PBE gives NaAgH$_2$O$_2$ [P2$_1$2$_1$2] (+3% uniaxial strain along [100]) a calculated smallest direct gap of 2.238 eV.
HSE06 predicts that ordered Zn$_{0.25}$Cd$_{0.75}$O [P$\bar{4}$3m] (+2.25% uniaxial strain along [001]) has a calculated smallest direct gap of 1.190 eV. When unstrained Zn0.25Cd0.75O (alloy, Fm-3m) is measured, the optical gap is 2.8 eV.
HSE06@PBE gives HfSiO$_4$ [P$\bar{6}$m2] a calculated smallest direct gap of 6.381 eV.
GW (G0W0 from PBE) predicts that ordered HfS$_{1.75}$Se$_{0.25}$ [P3m1] (-2.25% biaxial strain in the (0001) plane) has a calculated smallest direct gap of 1.407 eV.
optB88-vdW gives MgSn3Cd2O6 [P4mm] (at 4.5 GPa) a calculated smallest direct gap of 0.908 eV.
PBE gives BaTiO$_3$ [P6$_3$/mmc] a calculated smallest direct gap of 1.642 eV. When BaTiO3 (tetragonal, P4mm) is measured, the smallest direct gap is 3.05 eV (single crystal, 298 K, from k^2 extrapolation, optical absorption edge).
PBEsol gives low quartz (SiO$_2$) a calculated smallest direct gap of 5.991 eV. Measurements on SiO2 (P42/mnm) find an optical gap of 8.75 eV (single crystal, 290 K, optical absorption threshold).
AM05 predicts that YSc6InN8 [C2/m] (at 6 GPa) has a calculated smallest direct gap of 0.304 eV.
PBE gives InGa3Al2N6 [Cm] (-1% biaxial strain in the (001) plane) a calculated smallest direct gap of 1.693 eV.
PBE0@PBE gives InGa$_3$Se$_2$S$_2$ [P3m1] (+1.5% uniaxial strain along [1-100]) a calculated smallest direct gap of 2.253 eV.
PBE0@PBE gives a sheet of MoSe2 (+3% biaxial strain in its plane) a calculated smallest direct gap of 2.532 eV.
HSE06@PBE predicts that cubic BaZrO$_3$ has a calculated smallest direct gap of 5.329 eV. As measured, it has a smallest direct gap of 4.86 eV (cubic perovskite, UV-visible transmittance).